Task: estimate the PBE result for rhombohedral K4PbF6 in R-3c, no. 167 (compare: mixture).
Answer: V_atom (PBE) 20.98 Å^3/atom and PBE formation energy -2.575 eV atom⁻¹

Q: What does r²SCAN give for In4SnGe3O14 in R-3m?
A: The volume per atom is 10.9 Å^3/atom.

Q: What does r²SCAN give for tetragonal PdCd in P4/mmm, no. 123?
A: The net magnetization is 0.00 μB/atom.

Task: estimate the HSE (33% exact exchange) result for a crystal of GaN with magnesium doping of 10^17 per cm³, thermally annealed at 800 °C following 1380 °C growth at anion share 1 under hydrogen at 10^−2 bar (remark: hydrogen from H2 or its compound with the anion, whichever gives it the lower chemical potential).
Answer: acceptor ionization energy E_A 0.461 eV

Task: estimate the r²SCAN result for CaWO4 in I41/a.
Answer: crystal density 6.14 g/cm3, formation energy with respect to competing phases -135 meV per atom and cohesive energy (E_coh) 6.44 eV atom⁻¹
Measurements on it find a density of 6060 kg/m³.

Task: estimate the r²SCAN result for tetragonal SrBe2H6 in I4/mmm, no. 139.
Answer: volume per atom 10.9 Å^3/atom

Q: What does r²SCAN give for a (100)-oriented surface of tetragonal LaRuSi3 in I4mm, no. 107?
A: The work function φ is 3.97 eV.

Q: What does B3LYP-D3(BJ) give for HF + O=C(O)C(Cl)(Cl)Cl (250 °C, 3000 Pa) (remark: the pressure is the additive's, beside 1,000 Pa of HF)?
A: The additive-assisted transition-state energy on nitride is -0.45 eV and the transition state energy on oxide with the additive is 0.22 eV.

Q: What does r²SCAN give for a (001)-oriented surface of tetragonal PrIrGe in P4/nmm, no. 129?
A: The surface formation energy is 0.50 J/m².

Q: What does PBE give for tetragonal Os2AlB2 in I4/mmm, no. 139?
A: The volume per atom is 11.1 Å^3/atom.

Task: estimate the HSE06 result for cubic BaSe in Pm-3m, no. 221.
Answer: computed band gap 2.05 eV
In experiments on BaSe (cubic), the band gap is 3.6 eV (70 K, direct).

Task: estimate the r²SCAN result for orthorhombic Na2ZrF6 in Immm, no. 71.
Answer: net magnetization 0.00 μB/atom

Q: What does r²SCAN give for monoclinic TlPb2BrCl6 in P21/m, no. 11?
A: The ε_∞ (r2SCAN) is 4.32.

Task: estimate the r²SCAN result for cubic K2SnBr6.
Answer: crystal density 3.73 g/cm3, formation energy with respect to competing phases 17 meV per atom and cohesive energy (E_coh) 2.78 eV atom⁻¹
Experimentally, K2SnBr6 (phase not stated) has a density of 3.783 g/cm³.

Task: estimate the r²SCAN+rVV10 result for cubic LaRhSi in P213, no. 198.
Answer: net magnetization 0.00 μB/atom

Task: estimate the G0W0@r²SCAN result for tetragonal scheelite BiVO4.
Answer: computed G₀W₀ gap 3.45 eV

Q: What does r²SCAN give for orthorhombic LiSi2N3 in Cmc21, no. 36?
A: The bulk modulus K is 169 GPa.

Task: estimate the VASP (PBE+U) result for the W(100)/MnO/MnO stack at a strain of −2%.
Answer: Φ 2.85 eV, ΔE_ord -30.6 meV, film force per unit width -2.67 N/m and separation work 2.76 J/m²

Q: What does our DFT code (PBE) give for platinum on a film of 1 AlP atomic layers on (110)-oriented GaP?
A: The electron barrier Φ_e is 1.47 eV, the separation work is 1.58 J/m² and the interface slope parameter S is 0.11.

Q: What does HSE06 give for orthorhombic Cs2HfO3 in Cmcm, no. 63?
A: The E_form is -2.38 eV atom⁻¹.

Q: What does r²SCAN+rVV10 give for KLuSnO4 in Pmmn?
A: The net magnetization is 0.00 μB/atom.

Q: What does r²SCAN give for monoclinic Tb2ScNi2 in C2/m, no. 12 (remark: 4f moments left out)?
A: The net magnetization is 0.00 μB/atom.

Task: estimate the r²SCAN+rVV10 result for α-La2S3.
Answer: E_form -2.54 eV atom⁻¹
In experiments on it, the formation enthalpy is -1184 kJ/mol.

Task: estimate the r²SCAN+rVV10 result for orthorhombic SrTh3Ni4 in Pmmn, no. 59.
Answer: net magnetization 0.03 μB/atom

Q: What does r²SCAN+rVV10 give for the (010) surface of RaBeSe2 in P21/c?
A: The surface formation energy is 0.40 J/m².

Q: What does r²SCAN give for cubic YRh2Sb in Fm-3m, no. 225?
A: The volume per atom is 18.1 Å^3/atom.

Q: What does r²SCAN give for rhombohedral Pd5Ga7 in R-3m, no. 166?
A: The net magnetization is 0.00 μB/atom.

Q: What does PBEsol give for CrB-type YSi?
A: The E_form is -0.93 eV atom⁻¹.
When it is measured, the formation enthalpy is -135 kJ/mol (298 K).

Q: What does r²SCAN+rVV10 give for orthorhombic TlCdAsS3 in Cmce, no. 64?
A: The crystal density is 5.43 g/cm3, the formation energy with respect to competing phases is -2 meV per atom and the cohesive energy (E_coh) is 3.14 eV atom⁻¹.

Task: estimate the RPBE result for a (100)-oriented surface of tetragonal CaSm2SnC in P4/mmm, no. 123.
Answer: RPBE adsorption energy of N -1.33 eV

Q: What does r²SCAN give for bcc Zr (treated as non-magnetic)?
A: The volume per atom is 22.9 Å^3/atom.
In experiments on Zr (Im-3m), the volume is 23.72 Å³/atom (diffraction).

Q: What does VASP (HSE06 single points, Freysoldt) give for HfO2 with a four-coordinated vacancy next to scandium under Δμ(O) = −2.6 eV conditions (remark: Fermi level 2 eV below the conduction edge)?
A: The formation energy (E_form) is 3.32 eV.